Simulation summary

Calculations on TiZr4O10 in Immm with r2SCAN+D3(BJ)-ATM (remark: doubtful) yield a harmonic average of the effective mass of holes over crystal directions of 0.703 m_e.

With HSE06@PBE, we obtain for alpha-Si3N4 (ε_biax = +0.75% in the (0001) plane) a theoretical energy band gap of 5.9 eV. Measurements on unstrained Si3N4 (P31c) find an optical gap of 5.6 eV (powder, diffuse reflectance edge).

With PBEsol, we obtain for TiSi2O6 in C222 (ε_biax = -1.5% in the (001) plane) an atomic volume of 16 Å^3/atom.

Calculations on NbP in I4_1md with r2SCAN yield a lowest zone-centre optic mode frequency (negative when imaginary) of 180.3 cm⁻¹.

With PBEsol, we obtain for ZnSc2Si in P4/mmm (at 6 GPa) a length of lattice vector a of 3.270 Å, a c-axis length of 6.186 Å, a crystallographic density D_x of 4.604 g/cm^3, a mean nearest-neighbour distance of 2.779 Å, a distance from silicon to the closest atom in its first coordination shell of 2.776 Å and a longest center-to-vertex distance in the Si coordination polyhedron of 3.270 Å.

Calculations on Ti5Hf2N7 in Immm (ε_biax = -3.6% in the (001) plane) with rSCAN yield a density of electronic states g(E) within roughly 0.4 eV on either side of the Fermi level of 0.352 states/eV per atom.

Calculations on TiS2 in P-3m1 (ε_biax = -2.4% in the (0001) plane) with GFN1-xTB (tight binding) (remark: doubtful: it relaxed to a cell whose proportions differ from the given one's by over 8%) yield a lowest zone-centre optic mode frequency (negative when imaginary) of 234.6 cm⁻¹.

Calculations on h-BN in P63/mmc (+2.4% biaxial strain in the (0001) plane) with vdW-DF-cx yield an atomic volume of 9 Å^3/atom. Experiment gives unstrained BN (P63/mmc) a volume of 9.04 Å³/atom (diffraction).

With PBE, we obtain for Sc2YN3 in P-3m1 (at 3 GPa) a theoretical energy band gap of 0.0 eV.

Calculations on Na7InO4 in Cmmm with SevenNet-l3i5 (machine-learned potential) yield a formation enthalpy of -1.0 eV/atom.

Calculations on HfSiC2 in P3m1 with PBE0 yield a theoretical energy band gap of 2.2 eV.

With SevenNet-l3i5 (machine-learned potential), we obtain for Al2ScLaO6 in P4/mmm a B_0 of 199 GPa.

Calculations on ScYTa2O8 in C2 with PBE yield a theoretical energy band gap of 3.8 eV.

Calculations on a freestanding sheet of TiHfS2Se2 (uniaxial strain ε_xx = +0.5%, x ∥ shortest lattice vector) with r2SCAN yield an ionisation energy of 5.9 eV.

Calculations on α-GaLiO2 in R-3m (uniaxial strain ε = -1% along [0001]) with PET-OMat-S (machine-learned potential) (remark: without LO-TO splitting) yield a highest optical phonon frequency at Γ of 561 cm⁻¹.

Calculations on SnCuAg in I4mm with PBEsol yield an atomic volume of 17 Å^3/atom.